First-principles data

r²SCAN gives orthorhombic Cu6GeZn2 (Cmcm, no. 63) an atomic volume of 12.3 Å3/atom. r2SCAN+rVV10 predicts that monoclinic As3Cd2SbSn2 (C2, no. 5) has an atomic volume of 29.5 Å3/atom. r²SCAN gives NaBa3RuO6 (R-3c) an atomic volume of 16.0 Å3/atom. Measurements on NaBa3RuO6 (R-3c) find a volume of 15.91 Å³/atom (diffraction). r²SCAN gives orthorhombic PdSnY (Pnma, no. 62) an atomic volume of 22.1 Å3/atom. r²SCAN predicts that AgPd2Se3 (P-3m1) has an atomic volume of 20.5 Å3/atom. r2SCAN+rVV10 predicts that rhombohedral ordered Hg0.8Zn0.2S (R3m, no. 160) has an atomic volume of 24.3 Å3/atom. rev-vdW-DF2 predicts that triclinic InSe3 (P1, no. 1) has an atomic volume of 28.8 Å3/atom. r²SCAN predicts that tetragonal Ga2Nb3 (P4/mbm, no. 127) has an atomic volume of 16.7 Å3/atom. When it is measured, the volume is 16.77 Å³/atom (diffraction).